DFT results

BiSb$_3$S$_3$ (R$\bar{3}$m, No. 166), (0001) biaxial strain, ε = +1% | r2SCAN+D3(BJ) | V/N: 27 Å³ per atom
YUO$_4$ (P4/mmm, No. 123), (001) biaxial strain, ε = +2.4% | MACE-MPA-0 (machine-learned potential) | V/N: 13 Å³ per atom
Ca2CoNi3P4 (P-4m2) | GGA-PBEsol | V/N: 14 Å³ per atom
HfCo$_6$Ge$_6$ (P6/mmm, No. 191), (10$\bar{1}$0) biaxial strain, ε = +1.6% | r²SCAN | V/N: 13 Å³ per atom
ScAg$_3$As$_2$O$_8$ (C2/m, No. 12), (100) biaxial strain, ε = +2.4% | r²SCAN | V/N: 14 Å³ per atom
Ir8Ni (I4/mmm), at 15 GPa | MACE-MPA-0 (machine-learned potential) | V/N: 14 Å³ per atom
MnPt$_7$Si$_2$ (I4/mmm, No. 139) | SCAN | V/N: 15 Å³ per atom
CaAg$_2$Se$_4$ (I4$_1$/a, No. 88) | GGA-PBEsol | V/N: 24 Å³ per atom
C14H8ClNO2 (P212121), at 4.5 GPa | LDA | V/N: 8 Å³ per atom [experimental value: C14H8ClNO2 (P212121) at ambient pressure: volume 10.99 Å³/atom (294 K, diffraction)]
GeSi$_3$C$_3$Sn (P3m1, No. 156), -3% uniaxial deformation along [0001] | rMS-RPBEl | V/N: 14 Å³ per atom
Ni4Cd3Al (I4/mmm) | vdW-DF-cx | V/N: 14 Å³ per atom
Sc$_3$Ge$_4$ (Cmcm, No. 63) | r²SCAN | V/N: 19 Å³ per atom
IrAlO$_4$ (I4$_1$md, No. 109), +2% uniaxial deformation along [110] | r²SCAN | V/N: 10 Å³ per atom
ordered In$_{0.25}$Ga$_{0.75}$N (R3m, No. 160) | GGA-PBEsol | V/N: 12 Å³ per atom
Zn$_2$Hg$_3$SSe$_4$ (R3m, No. 160) | MACE-MPA-0 (machine-learned potential) | V/N: 27 Å³ per atom
In$_6$WO$_{12}$ (R$\bar{3}$, No. 148), (11$\bar{2}$0) biaxial strain, ε = -0.75% | r²SCAN | V/N: 12 Å³ per atom [experimental value: unstrained In6WO12 (R-3): volume 12.19 Å³/atom (diffraction)]
C$_8$H$_4$N$_2$Se$_2$ (P2$_1$/c, No. 14) | r2SCAN+D3(BJ)-ATM | V/N: 12 Å³ per atom
IrAgNi$_2$Al$_4$ (R$\bar{3}$m, No. 166) | HISS+SOC | V/N: 13 Å³ per atom
MnNi$_2$ (P2$_1$/m, No. 11), -3% uniaxial deformation along [100] | r²SCAN | V/N: 11 Å³ per atom
tetragonal yttrium dicarbide (I4/mmm, No. 139), +2% uniaxial deformation along [110] | GGA-PBEsol | V/N: 14 Å³ per atom [experimental value: unstrained YC2 (I4/mmm): volume 13.95 Å³/atom (diffraction)]
BaNb5O8 (P4/m), +1.5% biaxial strain in the (001) plane | HSE | V/N: 13 Å³ per atom
Ru$_6$Al$_4$SiGe (C2/m, No. 12) | TM | V/N: 13 Å³ per atom
NaBiS2 (R3m) | HSE | V/N: 24 Å³ per atom
Ag$_3$AuIn$_5$Sn$_3$ (Cm, No. 8) | r²SCAN | V/N: 24 Å³ per atom
TaWN$_2$ (P$\bar{6}$m2, No. 187), (0001) biaxial strain, ε = -3.6% | PET-OMat-S (machine-learned potential) | V/N: 10 Å³ per atom
TiRuAl$_5$ (P4/mmm, No. 123), (001) biaxial strain, ε = -2% | r²SCAN | V/N: 16 Å³ per atom
InGa3PNAs2 (Pmm2) | r²SCAN | V/N: 20 Å³ per atom
Ti$_2$Ni$_2$In (P4/mbm, No. 127) | MACE-MPA-0 (machine-learned potential) | V/N: 15 Å³ per atom
alpha-ThSi2-type lanthanum disilicide | r2SCAN+D3(BJ) | V/N: 21 Å³ per atom
Ga$_8$TeSe$_4$S$_3$ (P3m1, No. 156) | rev-vdW-DF2 | V/N: 24 Å³ per atom
EuAuTeF (P4/nmm) | HSE | V/N: 22 Å³ per atom
Hf$_2$CoCu$_3$Al$_2$ (P3m1, No. 156), +0.8% uniaxial deformation along [11$\bar{2}$0] | r²SCAN | V/N: 15 Å³ per atom